Calculated properties

Compound  Symmetry  System  Method  Volume per atom [A^3/atom]  measured
hexagonal CoAg  P-6m2, #187  -  EAM (force field)  14.3  -
trigonal Cd3Zn3Se2Te4  P3m1, #156  -  PET-MAD-S 1.6 (machine-learned potential)  29.7  -
orthorhombic Au4PbSiP2Bi2  Amm2, #38  -  PBEsol  24.6  -
trigonal ordered CdSe0.5Te0.5  P3m1, #156  -  bond-order (force field)  30.7  -
Fe3Sn  Pm-3m  -  CHGNet 0.3.0 (machine-learned potential)  13.9  Fe3Sn (P63/mmc): volume 13.98 Å³/atom (diffraction)
orthorhombic KScZr2O6  Amm2, #38  -  PBE  14.4  -
cubic Bi  Im-3m, #229  -  AM05  30.0  Bi (R-3m): volume 34.99 Å³/atom (4 K, diffraction)
Mn5Si3  P63/mcm  +2% uniaxial strain along [11-20]  PBEsol  11.1  unstrained Mn5Si3 (P63/mcm): volume 12.44 Å³/atom (diffraction)
hexagonal WTiTe4  P-6m2, #187  -  optB88-vdW  28.1  -
rhombohedral ordered ZnS0.5Se0.5  R3m, #160  -  PBE+D3(BJ)  21.1  -
tetragonal In4P2AsSb  P-4m2, #115  6 GPa  PBEsol  25.9  -
monoclinic ordered Ge0.25Si0.75O2  P2/m, #10  -  LDA  8.1  -